Simulation summary

We ran PBEsol on LuInSe2 [Cm] (remark: doubtful: it relaxed to a cell whose proportions differ from the given one's by over 8%) and found that its bulk modulus is 43 GPa.
We ran MACE-MPA-0 (machine-learned potential) on barium aluminum tantalate [P4/mmm] and found that its bulk modulus is 148 GPa.
We ran PET-OMat-S (machine-learned potential) on Sc2InAl3Sb6 [Pm] and found that its bulk modulus is 47 GPa.
When Zr2WMo [P4mm] is calculated with PET-OMat-S (machine-learned potential), the bulk modulus is 131 GPa.
When CoPtSi4 [P4/mmm] is calculated with PET-OMAD-S (machine-learned potential), the bulk modulus is 166 GPa.
We ran LDA on GaAlPSb [Pmm2] and found that its bulk modulus is 71 GPa.
When RbPS2 [Cc] is calculated with PBEsol, the bulk modulus is 13 GPa.
When C4Nb7Mo [P3m1] is calculated with PBEsol, the bulk modulus is 239 GPa.
We ran PBEsol on CdHg2BeTe4 [I-4] and found that its bulk modulus is 46 GPa.
We ran PBEsol on Zn7Se6Te [R3m] and found that its bulk modulus is 62 GPa.
We ran HSE03 on Hf2AlSi2 [Immm] and found that its bulk modulus is 145 GPa.
When YSAt [P21/m] is calculated with PET-MAD-S 1.6 (machine-learned potential), the bulk modulus is 15 GPa.
We ran HSE06 on RhPt5 [Cmmm] and found that its bulk modulus is 278 GPa.
When MgAgZn [Imma] is calculated with MACE-MPA-0 (machine-learned potential), the bulk modulus is 68 GPa.
When SrPdCd4 [P-6m2] is calculated with HSE06, the bulk modulus is 54 GPa.
We ran PBEsol on VNb2CN2 [I4/mmm] and found that its bulk modulus is 270 GPa.
We ran PBEsol on AlLa2 [P4/mmm] and found that its bulk modulus is 38 GPa.
We ran PBEsol on ZnAlBTe4 [I-4] and found that its bulk modulus is 41 GPa.
When Ta2Hf2MoP5 [P-6m2] is calculated with PET-OMat-S (machine-learned potential), the bulk modulus is 169 GPa.
When Sn2Si3Ge3 [Cm] is calculated with GFN1-xTB (tight binding), the bulk modulus is 75 GPa.
When Pd2AgSb [Fm-3m] is calculated with MACE-MPA-0 (machine-learned potential), the bulk modulus is 110 GPa.
We ran PBEsol on InScO2 [R-3m] and found that its bulk modulus is 122 GPa.
When magnesium tungstate [Cmcm] is calculated with PBEsol, the bulk modulus is 60 GPa. In experiments on MgWO4 (P2/c), the bulk modulus is 144 GPa (single crystal, high-pressure single-crystal diffraction of Macavei and Schulz).
When Nb2VMo [F-43m] is calculated with PET-OMAD-S (machine-learned potential), the bulk modulus is 175 GPa.
When LaAuAs [P63/mmc] is calculated with HSE06, the bulk modulus is 90 GPa.
When ScCd3AlO6 [R3m] is calculated with MACE-MPA-0 (machine-learned potential), the bulk modulus is 125 GPa.
We ran PET-MAD-S 1.6+D3(BJ) (machine-learned potential) on Hg2At3Br [Cm] and found that its bulk modulus is 8 GPa.
We ran PBEsol on BaCa8As6 [R-3] and found that its bulk modulus is 38 GPa.
When TaNb4 [I4/mmm] is calculated with PET-OMAD-S (machine-learned potential), the bulk modulus is 153 GPa.
We ran PBEsol on Mg2CdZn2Se5 [Imm2] and found that its bulk modulus is 55 GPa.
We ran PET-MAD-S 1.6 (machine-learned potential) on Al2B5N6P [R3m] and found that its bulk modulus is 269 GPa.
We ran LDA on In3Sn2 [P-3m1] and found that its bulk modulus is 48 GPa.